As measured, PdTe2 (Cd(OH)2 (C6) type, P-3m1) has a density of 8.33 g/cm³ (single crystal, pycnometry). According to rVV10, PdTe2 [Pa-3] has a density ρ of 7.741 g/cm³, an average nearest-neighbor distance ⟨d_NN⟩ of 2.801 Å, a unit-cell parameter a of 6.770 Å and a Te-site bond length averaged over the 4 nearest neighbours of 2.851 Å.
According to GGA-PBEsol, ordered CdS0.5Se0.25Te0.25 [Pm] has an atomic volume of 28 A^3/atom.
At the r2SCAN+rVV10 level, Mn3SeO6 [R3] (remark: doubtful: it includes the strain energy of another functional's geometry) shows a ΔE_f of -1.6 eV atom⁻¹.
In the lab, GeTe (Fm-3m) shows a volume of 26.81 Å³/atom (diffraction). At the GGA-PBE level, alpha-GeTe [R3m] shows an atomic volume of 28 A^3/atom.
According to GGA-PBE, ScCuFe2S4 [P4/mmm] has a ΔE_f of -0.5 eV atom⁻¹.
According to PBE+D3(BJ), TaZrGe2O8 [Pmm2] has an atomic volume of 11 A^3/atom.
According to LDA, rutile-type SiO2 (remark: doubtful: it includes the strain energy of another functional's geometry) has an E − E(P6222) of -5.67 meV per atom.
According to PET-OMat-S (machine-learned potential), ZrTi2TaSi8 [C222] (remark: without LO-TO splitting) has a highest optical phonon frequency at Γ of 415 cm^-1.
According to r²SCAN, ordered Hf0.5Ti0.5C [Pmmn] (remark: doubtful: it includes the strain energy of another functional's geometry) has a ΔE_f of -1.1 eV atom⁻¹.
According to GGA-PBE, InGa3Al2P6 [Cm] (+0.8% biaxial strain in the (100) plane) has a first-shell Al bond distance (max.) of 2.423 Å and a perpendicular strain ε_⊥ along the (100) normal of -0.374 %.
At the GGA-PBEsol level, LiNiGa2 [Fm-3m] shows a density ρ of 6.798 g/cm³, an average nearest-neighbor distance ⟨d_NN⟩ of 2.534 Å, a unit-cell parameter a of 5.852 Å and a Ni-site bond length averaged over the 8 nearest neighbours of 2.534 Å.
According to GGA-PBE, Pt2CoNiSi4 [Pm] (remark: doubtful: it includes the strain energy of another functional's geometry) has a ΔE_f of -0.6 eV atom⁻¹.
According to GFN1-xTB (tight binding), Ti3V2CN4 [R3m] has an atomic volume of 9 A^3/atom.
According to GGA-PBE, an isolated sheet of NbW2S6 (+2% biaxial strain in its plane) has a calculated bandgap of 0.0 eV.
At the GGA-PBEsol level, MnFeCo [I4mm] (-1% uniaxial strain along [100]) shows a N(E) within ~0.2 eV of E_F of 1.135 states/eV per atom, an average Fermi velocity of 2.716 10⁵ m/s, a highest spin moment of any atom of 2.380 μ_B, a strain energy E_s of 0.538 meV per atom and an applied uniaxial stress (σ > 0 for tension) of -1.494 GPa.
At the r2SCAN+D3(BJ) level, W2Mo2S5Se3 [P3m1] (+2.4% biaxial strain in the (0001) plane) shows a perpendicular strain ε_⊥ along the (0001) normal of -0.963 %.
At the GGA-PBEsol level, ordered Sn0.5Ge2.5V2 [I-4] (on the lattice of SnSi4Ge5) shows a N(E) within ~0.2 eV of E_F of 0.696 states/eV per atom.
At the GGA-PBE level, MoIrSi [F-43m] (remark: without LO-TO splitting) shows a highest optical phonon frequency at Γ of 284 cm^-1.
According to MACE-MPA-0 (machine-learned potential), CsPbIClBr [Pmmm] has an atomic volume of 45 A^3/atom.
According to PET-OMat-S+D3(BJ) (machine-learned potential), Ga2AlP3 [P3m1] has an atomic volume of 20 A^3/atom.
According to MACE-MPA-0 (machine-learned potential), Mg2HfGeO6 [R3] (remark: without LO-TO splitting) has a highest optical phonon frequency at Γ of 666 cm^-1.
At the GGA-PBEsol level, ordered In0.25Ga0.25Al0.5Sb [Cm] shows a calculated bandgap of 0.4 eV.
At the MACE-MPA-0+D3(BJ) (machine-learned potential) level, ordered In0.4Ga0.4Al0.2Sb [R3m] (+0.75% biaxial strain in the (0001) plane) shows an atomic volume of 31 A^3/atom.
According to r²SCAN, CaZn3O4 [Amm2] has a ΔE_f of -1.9 eV atom⁻¹.